| compound | symmetry | case | method | remark | formation energy [eV per atom] | measured |
|---|---|---|---|---|---|---|
| SnHg2BaO5 | P3m1, No. 156 | - | LAK | doubtful: it includes the strain energy of another functional's geometry | -1.0 | - |
| M'-type TaYO4 | - | initial structure: P2/c | GGA-PBEsol | - | -3.3 | formation enthalpy -2067 kJ/mol, or -3.571 eV/atom (M' monoclinic, powder, 298 K, oxide melt solution calorimetry with literature oxide enthalpies) |